Calculated properties

r2SCAN+rVV10 predicts that C12H16Cl4N2O6Pt (P-1) has a volume of 10.8 Å^3/atom. Experimentally, it has a volume of 11.36 Å³/atom (173 K, diffraction).